LaLu3Se4F4 (space group Imm2) by HSE06 → computed lowest direct band-gap energy E_dir 2.802 eV
BaCdGa (space group P6_3/mmc, No. 194) by PET-OMAD-S (machine-learned potential) → elastic tensor component C44 16.80 GPa, polycrystalline Poisson's ratio ν (Hill average) 0.303, vL (polycrystal) 2.735 km s⁻¹, S-wave velocity of the polycrystalline material 1.453 km s⁻¹, Debye temperature derived from elastic moduli 156.4 K
IrAsTe (space group P213) by LDA (remark: doubtful: it includes the strain energy of another functional's geometry) → ΔHf -0.45 eV atom⁻¹
Si3Ge4 (space group R-3m, No. 166) by HSE06 → computed VBM–CBM gap 1.09 eV
Sc2ZnIn (space group Fm-3m, No. 225) by PBEsol → e-ph coupling constant 0.190, electron MFP at room temperature 5.873 nm
HgP2 (space group P63/mmc), at 8 GPa by rVV10 → average DOS within approximately ±0.2 eV of the Fermi level 0.191 states/eV per atom
Zr2AuP (space group Amm2, No. 38) by PET-OMat-S (machine-learned potential) (remark: without LO-TO splitting) → highest phonon wavenumber at q = 0 (without LO–TO splitting) 289 cm^-1
Yb2Ag3RuSi4 (space group C222, No. 21) by optB88-vdW (remark: doubtful: it includes the strain energy of another functional's geometry) → mixing enthalpy with respect to I4/mmm YbRu2Si2 and I4/mmm YbAg2Si2 49.66 meV atom⁻¹
Pb2Zn3Se4Te (space group R3m, No. 160) by r2SCAN → volume 29.0 A^3/atom
ScCo2B2 (space group Fddd, No. 70) by PBEsol (remark: doubtful: it relaxed to a cell whose proportions differ from the given one's by over 8%) → ΔHf -0.53 eV atom⁻¹
AlB2-type MnB2 (space group P6/mmm), +3.38% shear strain between [0001] and [11-20] by HSE06 → average DOS within approximately ±0.4 eV of the Fermi level 0.086 states/eV per atom, largest normal-mode wavenumber at the simulation cell's Brillouin-zone center 926.1 cm^-1, strain energy 3.346 meV atom⁻¹, shear stress τ 3.854 GPa
ordered GeS0.2Se0.4Te0.4 (space group Cm, No. 8) by HSE06 (remark: doubtful) → reciprocal of the direction-averaged inverse hole effective mass 0.260 m₀
HfPdCu (space group I4mm, No. 107) by HISS+SOC → computed VBM–CBM gap 0.00 eV
Ti2NbGe2Si4 (space group C222) by HSE06 → ΔHf -0.52 eV atom⁻¹
Cs2MoF5 (space group P4/mmm, No. 123), -0.75% biaxial strain in the (001) plane by HSE06 (remark: not the ground state; without LO-TO splitting) → highest phonon wavenumber at q = 0 (without LO–TO splitting) 509 cm^-1
PbZn3Se2Te2 (space group Cm, No. 8) by LDA → volume 28.3 A^3/atom
Co2RhNi3Zn6 (space group Immm) by HSEsol → average DOS within approximately ±0.4 eV of the Fermi level 0.332 states/eV per atom
CoCu2 (space group P-62m, No. 189) by PET-OMat-S (machine-learned potential) (remark: without LO-TO splitting) → highest phonon wavenumber at q = 0 (without LO–TO splitting) 258 cm^-1
ordered Cd0.75Zn0.25Se (space group R3m, No. 160) by LDA (remark: doubtful: it includes the strain energy of another functional's geometry) → ΔHf -0.54 eV atom⁻¹
BaAgO2 (space group P4/mmm, No. 123) by r2SCAN → average DOS within approximately ±0.2 eV of the Fermi level 0.152 states/eV per atom, mean carrier speed at the Fermi energy 8.610 10⁵ m/s
rutile SnO2 (space group P42/mnm), +0.75% biaxial strain in the (100) plane by HSE06 → lowest q = 0 optical phonon frequency ν_opt (minus sign if imaginary) 133.9 cm^-1
BeAl2SiP4 (space group I-42m, No. 121) by r2SCAN → total (electronic + ionic) dielectric constant 9.8
CsRb2Au3P2 (space group R-3m, No. 166) by PET-OMAD-S+D3(BJ) (machine-learned potential) → Hill-averaged shear modulus GH 12.56 GPa, polycrystalline Young's modulus (Hill) 33.25 GPa, elastic tensor component C11 45.53 GPa, elastic tensor component C12 16.07 GPa, elastic tensor component C13 26.12 GPa, elastic tensor component C33 65.26 GPa
ordered Mg0.25Cd0.75Se (space group C2/m, No. 12) by HSE06 → computed VBM–CBM gap 0.64 eV
ScNi2B2 (space group C2/c, No. 15), on the lattice of YNi2B2 by r2SCAN → room-temperature resistivity 63.9 micro-ohm cm
cubic perovskite KTaO3, -1.5% biaxial strain in the (110) plane by r2SCAN → crystallographic density Dx 7.119 g/cm3, average nearest-neighbor distance 2.141 Å, shortest Ta–X distance (X in the first shell) 1.968 Å, longest Ta bond length in the first coordination shell 1.993 Å, strain perpendicular to the (110) plane 1.002 % [experiment: unstrained KTaO3 (perovskite type, Pm-3m): density = 7.013 g/cm³ (X-ray cell volume)]
Sr2TeH2 (space group I4/mmm, No. 139) by r2SCAN → computed VBM–CBM gap 2.08 eV
In2Al3As3Bi2 (space group R3m, No. 160) by r2SCAN → lowest q = 0 optical phonon frequency ν_opt (minus sign if imaginary) 19.61 cm^-1
MoTi3CN (space group Amm2, No. 38) by HSE06 → volume 12.3 A^3/atom
ZrSeTe (space group C2/m, No. 12) by BEEF-vdW → average DOS within approximately ±0.2 eV of the Fermi level 0.138 states/eV per atom
cubic SrF2, started as Pnma by r2SCAN → volume 16.2 A^3/atom [experiment: volume = 15.54 Å³/atom (diffraction)]
cubic LaOF (space group F-43m, No. 216) by PBEsol → lowest q = 0 optical phonon frequency ν_opt (minus sign if imaginary) 236.1 cm^-1, lattice thermal conductivity at room temperature, averaged over x, y and z 10.16 W/mK, directionally averaged lattice thermal conductivity at room temperature without isotope scattering 10.16 W/mK